First-principles data

Formula & Symmetry & System & Method & Remark & Result & measured \\
\hline
Ni$_{6}$TiHf$_{4}$Mg & Imm2, no. 44 & +0.5% (001) biaxial strain & CHGNet 0.3.0 (machine-learned potential) & - & volume 15 Å³/atom & - \\
TiHf$_{3}$Se$_{5}$Te$_{3}$ & P3m1, no. 156 & +0.8% axial strain in the [1$\bar{1}$00] direction & PBEsol+DMFT & - & largest lasting moment of a d shell in the paramagnet 0.106 μB; largest instantaneous moment of a d shell 1.495 μB; mass enhancement of the quasiparticles 1.089 & - \\
CoCrS2Br2 & - & sheet & PBEsol & - & net moment 0.5 μB/atom & - \\
NiAs-type magnesium telluride & P6$_{3}$/mmc, no. 194 & - & PET-OMAD-S (machine-learned potential) & - & volume 26 Å³/atom & MgTe (P63mc): volume 33.00 Å³/atom (diffraction) \\
Co$_{3}$PdGeSi$_{3}$ & R3, no. 146 & at 10 GPa & r2SCAN & - & lattice constant a 6.284 Å; lattice constant c 7.898 Å; density 8.117 g/cm³; mean distance to the nearest neighbour 2.320 Å; shortest distance from Pd to its first shell of neighbours 2.398 Å; longest distance from Pd to its first shell of neighbours 2.780 Å & - \\
NbWHfC$_{3}$ & P3m1, no. 156 & constrained to the TiWNbC$_{3}$ lattice & WC & - & density of states within about 0.2 eV of the Fermi level 0.330 states/eV per atom & - \\
α-quartz silicon(IV) oxide & P3$_{2}$21, no. 154 & +3% shear deformation between [0001] and [11$\bar{2}$0] & vdW-DF-C09 & - & mean electron mass 1.38 m_e & SiO2 (amorphous): electron mass 0.5 m_e (film, tunnelling effective mass, thermally grown thin oxide, Fowler-Nordheim tunnelling) \\
Pt$_{3}$Cr & I4/mmm, no. 139 & - & SevenNet-l3i5 (machine-learned potential) & - & energy of formation -0.3 eV/atom & - \\
SnHgSr$_{2}$ & P4/mmm, no. 123 & P4/mmm atomic arrangement with 67% mixed pairs & PBEsol & - & volume 31 Å³/atom & - \\
Cu$_{3}$Au$_{2}$Ca$_{2}$ & C2/m, no. 12 & +2.4% axial strain in the [001] direction & r2SCAN & - & lattice constant a 10.04 Å; lattice constant b 4.353 Å; lattice constant c 6.570 Å; density 8.300 g/cm³; mean distance to the nearest neighbour 2.688 Å; shortest distance from Cu to its first shell of neighbours 2.532 Å & - \\
C$_{14}$H$_{22}$CuN$_{4}$ & P$\bar{1}$, no. 2 & - & r2SCAN+D3(BJ) & - & largest spin moment on one atom 0.614 μB & - \\
Al$_{6}$CuPtIr & P4mm, no. 99 & - & HSE06 & doubtful: it includes the strain energy of another functional's geometry & energy of formation -0.5 eV/atom & - \\
Ga$_{2}$B$_{2}$NP$_{3}$ & P3m1, no. 156 & - & PET-OMat-S (machine-learned potential) & - & volume 14 Å³/atom & - \\
Ga$_{4}$Ru$_{2}$TaTi & P4mm, no. 99 & - & optB86b-vdW & - & volume 16 Å³/atom & - \\
BaLaFe2O5 & P4/mmm & spins alternating (001) planes & PBEsol & - & volume 13 Å³/atom & - \\
CoCs$_{2}$SeSF & Cm, no. 8 & -1% axial strain in the [11$\bar{2}$0] direction & HSE06 & - & lattice constant a 6.433 Å; lattice constant b 3.737 Å; lattice constant c 11.55 Å; density 5.441 g/cm³; mean distance to the nearest neighbour 2.657 Å; shortest distance from Co to its first shell of neighbours 2.397 Å & - \\
Sr$_{2}$SI$_{2}$ & R$\bar{3}$m, no. 166 & - & LDA & - & bulk modulus 26 GPa & - \\
Hf$_{2}$MoSe$_{3}$Te$_{3}$ & P3m1, no. 156 & - & r2SCAN+rVV10 & - & computed band gap 0.0 eV & - \\
Cu$_{3}$Sr$_{2}$O$_{5}$ & Immm, no. 71 & (001) biaxial strain, ε$_{∥}$ = -2.25%, ε$_{⊥}$ = 0 & PBEsol+DMFT & - & largest lasting moment of a d shell in the paramagnet 0.768 μB; largest instantaneous moment of a d shell 0.943 μB & - \\
La2Cu4P3 & I-4m2 & - & optB86b-vdW & doubtful: it includes the strain energy of another functional's geometry & energy of formation -0.7 eV/atom & - \\
Zn$_{2}$Hg$_{2}$CdSe$_{5}$ & R3m, no. 160 & - & MS0 & doubtful: it includes the strain energy of another functional's geometry & energy of formation -0.5 eV/atom & - \\
Sn$_{8}$CuNi & C222, no. 21 & - & PET-OMat-S (machine-learned potential) & without LO-TO splitting & top optical phonon 174 cm-1 & - \\
L10 PtFe & P4/mmm & +1.6% biaxial strain in the (001) plane & MEAM (force field) & not the ground state & volume 13 Å³/atom & unstrained PtFe (P4/mmm): volume 13.70 Å³/atom (diffraction) \\
GaBN$_{2}$ & Pmma, no. 51 & - & r2SCAN+rVV10 & - & volume 12 Å³/atom & - \\
Al2B3As3Sb2 & Imm2 & - & r2SCAN & - & longest distance from Al to its first shell of neighbours 2.579 Å & - \\
Sn$_{2}$SrBa$_{2}$O$_{7}$ & I4/mmm, no. 139 & at 10 GPa & r2SCAN & - & computed band gap 3.5 eV & - \\
Pt$_{4}$Cr$_{3}$ & I4/mmm, no. 139 & constrained to the Cr$_{3}$Rh$_{4}$ lattice & r2SCAN & - & mean distance to the nearest neighbour 2.542 Å; mean distance from the Pt site to its 12 nearest neighbours 2.670 Å & - \\
In4CuO7 & C2/m & - & PBEsol+DMFT & - & largest lasting moment of a d shell in the paramagnet 0.256 μB; largest instantaneous moment of a d shell 0.835 μB; mass enhancement of the quasiparticles 1.937 & - \\
wurtzite AlP & P63mc & -1.5% biaxial strain in the (0001) plane & GLLB-SC & - & computed smallest direct gap 4.151 eV & unstrained AlP (F-43m): smallest direct gap 3.62 eV \\
Ni$_{2}$PdPtMn$_{2}$ & P4/mmm, no. 123 & at 4 GPa & r2SCAN & - & density of states within about 0.2 eV of the Fermi level 0.553 states/eV per atom; spin polarisation near the Fermi level -43.47 %; largest spin moment on one atom 3.919 μB & - \\
BiNa$_{2}$LaS$_{4}$ & P$\bar{1}$, no. 2 & uniaxially strained by -3% along [001], zero transverse strain & HSE06 & - & computed band gap 3.2 eV & - \\
USbAsO$_{6}$ & - & two-dimensional structure & HISS & - & computed band gap 4.6 eV & - \\